crystal; space group; case; expt.; theory; calculated electronic band gap [eV]
HfZr2CoNi2Al3; Amm2, #38; -2% biaxial strain in the (001) plane; -; HSE06; 0.00
triiron boride; I-42m, #121; -3.6% biaxial strain in the (100) plane; -; LDA; 0.00
ZnIrBr6; P-3, #147; -; -; r²SCAN; 0.00
CmCl3; P63/m, #176; -; -; r²SCANh; 5.33
Ir3GaGe2; P6/mmm, #191; on the lattice of Co3GaGe2; -; HSE06; 0.00
Ca3SiO; Imma, #74; +1% uniaxial strain along [010], other dimensions held; unstrained Ca3SiO (Imma): band gap 0.87 eV (powder, diffuse reflectance); HSE06; 0.59
W2Pt2S6TeSe; Cm, #8; -; -; GGA-PBEsol; 0.00
yttrium pyrosilicate; Fd-3m, #227; +0.5% uniaxial strain along [110]; -; HSE12s; 7.03